DFT results

Ag₂S₄SiZn [#82], -4.5% biaxial strain in the (001) plane / SevenNet-l3i5 (machine-learned potential) / strain energy per atom 17.57 meV atom⁻¹ / average in-plane stress (tensile positive) -3.001 GPa
Ni₂Sc₇Te₂ [#44], -1.5% uniaxial strain along [100] / HSE06 / mean atomic volume 21.4 Å3/atom
C6H8Cl2N2Ni [P2/c] / rMS-RPBEl / calculated Eg^dir 1.147 eV
Cu₂HgS₄Si [#121] / GGA-PBEsol / enthalpy of formation -0.44 eV atom⁻¹
ErGa₄Sc₂ [#139] / r²SCAN / magnetic moment per atom 0.38 Bohr magnetons per atom
F₂O [#136] / RPA@r²SCAN / enthalpy of formation 0.78 eV atom⁻¹
HfNi7 [P-6m2] / rVV10 / magnetic moment per atom 0.13 Bohr magnetons per atom
defect pyrochlore NaO₃Ta / GGA-PBEsol / lowest zone-center optical phonon frequency (negative if imaginary) 28.20 cm-1 / relative permittivity εr (electronic contribution, averaged over directions) 4.375 / directionally averaged long-wavelength refractive index 2.092 / linear birefringence (e-ray index minus o-ray index) 0.000
LaAlSi2 [P-3m1] / r²SCAN / mean atomic volume 21.7 Å3/atom [lab value: volume 21.80 Å³/atom (diffraction)]
C₄H₆I₂N₂Zn [#63] / r²SCAN+D3(BJ) (remark: without LO-TO splitting) / highest Γ-point phonon frequency 3143 cm-1
NiAgIr3 [Cm] / LDA (remark: doubtful: it includes the strain energy of another functional's geometry) / enthalpy of formation 0.23 eV atom⁻¹
Lu₃SSe₂ [#71], on the lattice of Sc3Se2S / r²SCAN / average DOS within approximately ±0.2 eV of the Fermi level 0.381 states/eV per atom
AgMg₅Rh [#123] / PBEsol+DMFT / calculated band-gap energy 0.00 eV
Al₃CNb₅ [#193] / PET-OMAD-S (machine-learned potential) / elastic stiffness coefficient c44 90.59 GPa / polycrystalline Poisson's ratio ν (Hill average) 0.266 / longitudinal sound speed in the polycrystalline material 6.163 km s⁻¹ / vt (polycrystal) 3.478 km s⁻¹ / θD from elastic constants 462.7 K
C₁₈H₁₀Cl₂O₂S₂ [#14] / HSE06+D3(BJ) / enthalpy of formation -0.12 eV atom⁻¹
Co₃FeMnNi₂Pt [#10], +3.6% biaxial strain in the (001) plane / rVV10 / magnetic moment per atom 1.50 Bohr magnetons per atom
Ce₂Ir₂Mn [#12] / GGA-PBEsol / average Ce-site bond length (15 nearest neighbors) 3.235 Å
Mg₄Pt₂SrY [#38], -1% uniaxial strain along [100] / HSE06 / calculated band-gap energy 0.00 eV
HgMgMn₂Te₄ [#160] / HSE06 (remark: not the ground state) / bulk modulus 40 GPa
Pd2CoSn4 [C2/m] / r²SCAN / mean atomic volume 20.0 Å3/atom
BaMgCu2P2 [P-3m1], +3% biaxial strain in the (10-10) plane / r²SCAN / calculated band-gap energy 0.00 eV
Ga4TeSe3 [P63mc] / PET-OMAD-S+D3(BJ) (machine-learned potential) / mean atomic volume 24.1 Å3/atom
Sr3V2O8 [R-3m], -0.75% uniaxial strain along [1-100] / r²SCAN / mean atomic volume 14.1 Å3/atom [lab value: unstrained Sr3V2O8 (R-3m): volume 14.10 Å³/atom (diffraction)]
MnCo2Zn [Fm-3m] / r²SCAN / bulk modulus 135 GPa
La2RuTiO6 [P4/mmm] / TPSS / mean atomic volume 12.4 Å3/atom
CrGaMn₂O₆ [#146] / vdW-DF-C09 / largest single-site spin moment (m_max) 3.865 Bohr magnetons
WNi4Pd2Zn [P-4m2] / HSE06 / calculated band-gap energy 0.00 eV
CaCoGe₂Ni [#119], -1% biaxial strain in the (001) plane / PBEsol+SOC / average DOS within approximately ±0.2 eV of the Fermi level 0.667 states/eV per atom / largest single-site spin moment (m_max) 0.458 Bohr magnetons / maximum on-site orbital magnetic moment (absolute value) 0.036 Bohr magnetons
Cd₄O₅Zn [#160] / HSE06 / reflectivity at 589 nm 15.66 % / refractive index at 589 nm 2.118 / 589 nm extinction coefficient 0.569 / refractive index at 193 nm 1.851 / 193 nm extinction coefficient 0.539
Pt [#225], -2.4% uniaxial strain along [001] / GGA-PBEsol / mean atomic volume 15.1 Å3/atom [lab value: unstrained Pt (Fm-3m): volume 15.09 Å³/atom (diffraction)]
NbSe₃Te₃Ti₂ [#156], on the lattice of Hf2NbSe3Te3 / v2-sregTM / average DOS within approximately ±0.2 eV of the Fermi level 0.626 states/eV per atom
CaH₂ [#136] / GGA-PBEsol / optical absorption threshold at 10 per micron 3.629 eV / reflectivity at 589 nm 12.39 % / refractive index at 589 nm 2.086 / 589 nm extinction coefficient 0.000 / refractive index at 193 nm 1.711 / 193 nm extinction coefficient 0.980